DFT results

Formula & Symmetry & System & Functional & Remark & Result & measured \\
\hline
trigonal InAl5As2Sb4 & #156 & substitutional Sn on the Sb site (Sn_Sb) (site 3 of 4), 1-in-12 replacement & DFT-HSE06 & doubtful & computed widest DOS gap near the Fermi level EF 0.537 eV & - \\
monoclinic Sr4Ca3Zn2 & #12 & (010)-oriented surface, 6.3 Å thick film & DFT-HSE06 & - & near-Fermi-level density of states (DOS, window half-width ≈ 0.2 eV) 0.863 states/eV per atom & - \\
cubic MgZrRhCu & #216 & neutral missing Mg atom (v_Mg), 32-atom host supercell & SOGGA & - & near-Fermi-level density of states (DOS, window half-width ≈ 0.4 eV) 0.728 states/eV per atom & - \\
monoclinic LaYb3S6 & #11 & substitutional Cl on the S site (Cl_S) (site 1 of 6), 1-in-24 replacement & DFT-r2SCAN & doubtful & substitution energy -2.11 eV & - \\
Mg4GaSn & P4/mmm & (101) surface, 11.4 Å film & DFT-PBEsol & - & work function 3.70 eV & - \\
orthorhombic HgZn2S3 & #25 & - & DFT-r2SCAN & - & lattice constant a 3.907 Å; b 11.81 Å; c-axis lattice parameter 5.595 Å & - \\
monoclinic Mg2AgInS4 & #8 & (010)-oriented surface, 6.1 Å thick film & AM05 & - & E_vac − E_VBM 5.19 eV & - \\
CsRbNb2N4 & F-43m & - & DFT-PBEsol & doubtful & hole conductivity effective mass (directional harmonic mean) 0.473 m0 & - \\
NbWSnS6 & - & 2D form & DFT-r2SCAN & - & lattice constant a 3.368 Å; b 17.75 Å; out-of-plane distance between the outermost atoms 3.188 Å & - \\
rhombohedral PtPd2Te3Se3 & #146 & 2D form, 3-layer stack & r²SCAN+rVV10 & doubtful & work function 4.59 eV & - \\
Ca8PN4 & F-43m & C substituting for N, 6.25% C & v2-sregTM & doubtful: the average over energy may be far from the value at the Fermi level itself, and can even change the other way & near-Fermi-level density of states (DOS, window half-width ≈ 0.4 eV) 0.257 states/eV per atom & - \\
monoclinic Pt2Ni5Al7 & #10 & - & BEEF-vdW & - & enthalpy of formation -0.73 eV atom⁻¹ & - \\
tetragonal Ru4Zn2GaGe & #123 & substitutional Si on the Ge site (Si_Ge), 1-in-4 replacement & DFT-r2SCAN & - & substitution energy -0.86 eV & - \\
orthorhombic VAl4O7 & #63 & substitutional Nb on the vanadium site (Nb_V), 1-in-4 replacement & DFT-r2SCAN & - & net magnetic moment of the simulation cell (spin only) 6 μB; largest local magnetic moment (spin contribution) 2.408 μB & - \\
TiNb & I4/mmm & (110) surface, 11.4 Å film & vdW-DF2 & doubtful: it includes the strain energy of another functional's geometry & specific surface energy 1.64 J m⁻² & - \\
monoclinic VPd2NiGe2 & #11 & (100)-oriented surface, 18.6 Å thick film & DFT-HSE06 & - & work function 4.65 eV & - \\
rhombohedral Au2AgZn4 & #166 & - & DFT-PBEsol & - & second-order elastic constant C33 148.2 GPa; second-order elastic constant C44 15.29 GPa; Voigt-Reuss-Hill Poisson ratio ν_VRH 0.402; isotropic aggregate VP 3.586 km s⁻¹; transverse acoustic velocity vT in polycrystalline form 1.451 km s⁻¹; θD^el 193.1 K & - \\
TiTaNb2N4 & P4mm & neutral Ti vacancy, 32-atom cell & r²SCAN+SOC & - & near-Fermi-level density of states (DOS, window half-width ≈ 0.4 eV) 0.370 states/eV per atom & - \\
monoclinic Cs2BaCd2Se4 & #12 & (010)-oriented surface, 6.7 Å thick film & DFT-PBEsol & - & specific surface energy 0.49 J m⁻² & - \\
ordered MoS0.5SeTe0.5 & - & 2D form & DFT-PBEsol & doubtful & E_vac − E_VBM 5.38 eV & - \\
orthorhombic CsRbAuP & #38 & neutral missing Au atom (v_Au), 32-atom host supercell & r²SCAN0 & - & net magnetic moment of the simulation cell (spin only) 1 μB; largest local magnetic moment (spin contribution) 0.271 μB & - \\
monoclinic In5Ga2As7 & #8 & - & DFT-r2SCAN & - & lattice constant a 7.334 Å; b 4.234 Å; c-axis lattice parameter 24.34 Å & - \\
Fe2Pt2Ni5 & - & thin film exposing the (100) face, thickness ≈ 12 Å, indices referred to the ordered cell & HISS & - & net magnetic moment μ 1.29 μB/atom & - \\
α-BiFeO3 & - & - & DFT-r2SCAN & - & largest local magnetic moment (spin contribution) 3.942 μB & ordered moment = 3.9 μB (for Fe, give or take 0.2, including the spin that spreads onto neighbouring oxygen, at 5 K, by inelastic neutron scattering, on a single crystal) \\
rutile VO2 & #136 & substitutional Cd on the vanadium site (Cd_V), 1-in-8 replacement & DFT-PBEsol & - & substitution energy 4.32 eV & - \\
rhombohedral KBiSe2 & #160 & (11-20)-oriented surface, 8.4 Å thick film & DFT-r2SCAN & - & E_vac − E_VBM 4.67 eV & - \\
RuCo2PtAl4 & - & thin film exposing the (11-20) face, approximately 8 Å thick, {110} in cubic notation & DFT-r2SCAN & - & computed bandgap 0.00 eV & - \\
orthorhombic ordered In0.2Ga0.8P0.2As0.8 & #44 & (010)-oriented surface, 4.0 Å thick film & DFT-PBEsol & - & E_vac − E_VBM 5.04 eV & - \\
tetragonal CaZr4Zn5 & #123 & (110)-oriented surface, 9.5 Å thick film & PET-OMat-S (machine-learned potential) & - & specific surface energy 1.21 J m⁻² & - \\
HfTi2O & Cmmm & (100) surface, 11.4 Å film & optB86b-vdW+U & doubtful: it includes the strain energy of another functional's geometry & specific surface energy 2.13 J m⁻² & - \\
monoclinic Sc2AlNbO7 & #8 & - & DFT-PBEsol & - & shear modulus (VRH average) 47.89 GPa; aggregate Young's modulus Y (VRH) 128.6 GPa; Voigt-Reuss-Hill Poisson ratio ν_VRH 0.343; isotropic aggregate VP 7.306 km s⁻¹; transverse acoustic velocity vT in polycrystalline form 3.573 km s⁻¹ & - \\
triclinic FeAsO4 & #2 & - & DD-r²SCANH & - & computed widest DOS gap near the Fermi level EF 4.919 eV; computed E_LUMO − E_HOMO 4.919 eV; largest local magnetic moment (spin contribution) 4.121 μB & FeAsO4 (P21/c): ordered moment = 4.01 μB (for Fe, 4.2 K, time-of-flight neutron powder diffraction) \\